| crystal | symmetry | system | functional | remark | calculated band gap [eV] | measured |
|---|---|---|---|---|---|---|
| Ca-La-In compound CaLaIn$_4$ | No. 44 | -2% uniaxial strain along [100] | BEEF-vdW | - | 0.0 | - |
| BaCdAsH | P4/nmm | on the lattice of BaMgAsH | DFT-HSE06 | - | 1.6 | - |
| BaSb2O4 | R-3m | - | evGW0@r2SCAN | - | 3.2 | - |
| Ge1 Si1 Ta1 | No. 65 | - | DFT-PBEsol | - | 0.0 | Ge1 Si1 Ta1 (phase not stated): band gap = 0 eV (metallic, no gap) |
| Sc$_3$GaN$_4$ (scandium gallium nitride) | No. 139 | - | WC | - | 0.5 | - |
| Lu$_3$SnC (lutetium tin carbide) | No. 221 | on the lattice of Sc3SnC | optB88-vdW | - | 0.0 | - |
| SrCdO2 | R-3m | - | WC | - | 1.6 | - |
| chalcopyrite ZnGeP2 | I-42d | +3.6% biaxial strain in the (001) plane | DD-RSH-CAM | - | 1.6 | unstrained ZnGeP2 (I-42d): band gap = 2.2 eV |
| BaPtSn3 | I4mm | on the lattice of BaPtGe3 | HISS+SOC | - | 0.0 | - |
| CsCuSe (cesium copper selenide) | No. 63 | - | PBE0+SOC | - | 3.4 | - |
| As1 In1 N1 Sb1 | No. 160 | - | DFT-r2SCAN | - | 0.0 | - |
| MgTaIr2 | Pmmm | - | HSE03+SOC | - | 0.0 | - |
| MoIrNiZn | I-4m2 | on the lattice of TaIrNiZn | PBEsol+DMFT | - | 0.0 | - |
| Rb2BiSbO4 | C2 | - | RS-DDH+SOC | - | 3.8 | - |
| Ga3BNSb3 | Amm2 | on the lattice of Ga3BNAs3 | DFT-HSE06 | - | 0.0 | - |
| Nb-Au-Ga compound NbAu$_6$Ga | No. 123 | - | DFT-HSE06 | - | 0.0 | - |
| TiSn$_5$In$_2$O$_2$ (titanium tin indium oxide) | No. 139 | - | DFT-r2SCAN | - | 0.0 | - |
| HgCdSn$_2$Se$_4$ (mercury cadmium tin selenide) | No. 12 | - | DFT-r2SCAN | doubtful: the gap is so narrow that the bands may be crossed or inverted | 0.1 | - |
| Mg$_3$ZnSe$_4$ (magnesium zinc selenide) | No. 38 | -2% biaxial strain in the (010) plane | DD-r2SCANH | - | 4.1 | - |
| C1 S14 | No. 166 | at 4.5 GPa | r2SCAN+D4 | - | 2.5 | - |
| W-Cu-Al compound WCu$_3$Al$_4$ | No. 65 | - | HSE12s+SOC | - | 0.0 | - |
| In$_4$GaN$_5$ (indium gallium nitride) | No. 166 | - | CAM-B3LYP | - | 4.1 | Ga0.2In0.8N (alloy, P63mc): band gap = 0.98 eV (film, 10 K, photoluminescence) |
| Cd2HgZnSTe3 | Amm2 | - | DFT (LDA) | - | 0.0 | - |
| HfZr$_5$Ga$_3$N$_3$ (hafnium zirconium gallium nitride) | No. 8 | - | HSEsol | - | 0.0 | - |
| shirokshinite (KNaMg$_2$Si$_4$O$_{10}$F$_2$) | - | -3% uniaxial strain along [100] | DFT-HSE06 | - | 7.3 | - |
| hexagonal hafnium diboride | - | +1.5% biaxial strain in the (10-10) plane | DFT-PBEsol | - | 0.0 | unstrained HfB2 (P6/mmm): band gap = 0 eV (a metal, no gap) |
| MgHg$_4$Se$_5$ (magnesium mercury selenide) | No. 160 | - | SCAN+rVV10 | - | 0.0 | - |
| KAgTe (potassium silver telluride) | No. 187 | - | AM05 | - | 0.3 | - |
| Ba1 Ca1 Fe1 Se6 Sr1 | No. 216 | - | DFT-HSE06 | - | 0.0 | - |
| Ag2 Au1 S4 Ti1 Tl1 | No. 111 | - | evGW@r2SCAN | - | 2.6 | - |
| CaAuLi | Imm2 | at 3 GPa | rVV10 | - | 0.0 | CaAuLi (Pnma) at ambient pressure: band gap = 0 eV (metallic, no gap) |
| C1 Hf8 N1 | No. 225 | - | DFT-PBEsol | - | 0.0 | - |